Computed values

Crystal	Symmetry	System	Functional	Remark	Result	experiment
Ga-doped layered hexagonal Al0.67Sc0.33N (8.33% of cation sites, layers held flat)	-	clamped to the wurtzite phase's (0001) plane at +1% biaxial strain, one quasi-random Al28Sc16Ga4N48 cell	PBEsol	not checked against measurements	lattice constant a 3.304 Å; lattice constant c 4.457 Å	-
hexagonal SrAg5	P6/mmm	-	r2SCAN	-	lattice constant a 5.7015 Å; lattice constant c 4.6088 Å	a = 5.675, c = 4.619 Å (diffraction)
wurtzite Zn0.67Mg0.33O:Y with 8.33% cation-site substitution and 4.17% of cation sites vacant for charge compensation	-	stress-free, one quasi-random Zn26Mg16Y4O48 cell	PBEsol	not checked against measurements	lattice constant a 3.271 Å; lattice constant c 5.183 Å	-
B3 (zinc blende) AlN containing 6.25 at.% substitutional Zn (cation-site basis) and 2.08% compensating V_N (N-site basis)	-	stress-free, one quasi-random Al45Zn3N47 cell	LDA	not checked against measurements	lattice constant a 4.361 Å	-